DFT results

1. AlSbO3 (#12): PBE volume 17 Å³ per atom
2. dipotassium hexaiodoplatinate (K2PtI6) (#128): PBE calculated bandgap 0.9 eV; vs experiment: band gap 1.36 eV (powder)
3. CsAuO2 (#63): r2SCAN+rVV10 bulk modulus K 32 GPa
4. BaCd2ZnSe4 (#121): r2SCAN+rVV10 E_f -1.1 eV atom⁻¹
5. Pb3(PF6)F5 (#38): TASK calculated TASK lowest direct band gap minus fundamental band gap 0.02 eV
6. HgSiN2 (#33): r2SCAN density 8.71 g/cm³, formation energy ΔEcp relative to the most competing phases 414 meV atom⁻¹, cohesive energy 4.01 eV atom⁻¹
7. Ta2W2Ni (I4/mmm): PBE E_f 0.0 eV atom⁻¹
8. hafnium diantimonide (HfSb2) (#129): r2SCAN E_f -0.4 eV atom⁻¹
9. NiAuTe2 (#164), spin-paired calculation: r2SCAN density 9.86 g/cm³, cohesive energy 3.17 eV atom⁻¹, N(EF) 0.62 per eV per atom
10. Ta2Cr3Si (#194): r2SCAN density 11.13 g/cm³, formation energy ΔEcp relative to the most competing phases 22 meV atom⁻¹, cohesive energy 5.46 eV atom⁻¹, N(EF) 0.31 per eV per atom
11. SrNiCo2O6 (P-1): r2SCAN+U density 5.05 g/cm³
12. RbNbN2 (#166): PBE density 5.80 g/cm³, formation energy ΔEcp relative to the most competing phases 242 meV atom⁻¹, cohesive energy 5.14 eV atom⁻¹